Sn8AlZn7As16 (space group I-4, no. 82) | HSEsol | ρ_calc 5.47 g/cc | energy relative to the most stable decomposition products 28 meV/atom
V2AlB6 (space group P6/mmm) | r²SCAN | G 203 GPa | modulus of elasticity 475 GPa
Sc2CuAl3 (space group R-3m) | r²SCAN (remark: the magnetic order is undecided) | net spin moment 0.00 μ_B/atom
gadolinium molybdate (space group Pba2, no. 32) | r²SCAN | cell volume per atom 17.1 Å3/atom [observed: volume = 17.03 Å³/atom (diffraction)]
Ga7CoCu8O16 (space group P1, no. 1) | r²SCAN (remark: the magnetic order is undecided) | maximum on-site magnetic moment 2.44 Bohr magnetons | saturation magnetic polarisation J_s 0.12 T | energy by which FM order is favored over the best competing order 1 meV per magnetic atom
Ni2LaSbO6 (space group P-1, no. 2) | r2SCAN+U+rVV10 | calculated min. direct gap 2.35 eV
antiperovskite Nd3PbN (space group Pm-3m) | r²SCAN (remark: 4f moments left out) | net spin moment 0.00 μ_B/atom
Ag2ZnSiS4 (space group Pc) | HSE06 | calculated VBM–CBM gap 2.93 eV [observed: optical gap = 3.28 eV]
Ir3Fe5 (space group Cmmm, no. 65) | r²SCAN | elongation of the equilibrium crystal habit 1.001 | degree of flatness of the equilibrium particle shape 1.02 | ⟨γ⟩_Wulff 2.56 J m⁻² | ΔE_f (5 nm particle) 0.092 eV/atom | particle sphericity from the Wulff construction 0.96
PrAlO3 (space group R-3c) | r²SCAN | cell volume per atom 10.7 Å3/atom [observed: volume = 10.78 Å³/atom (diffraction)]
Cu6Th5 (space group Cmmm, no. 65) | r²SCAN | G 27 GPa | modulus of elasticity 72 GPa
GaPt4Fe3 (space group P4/mmm, no. 123) | r²SCAN | G 80 GPa | modulus of elasticity 214 GPa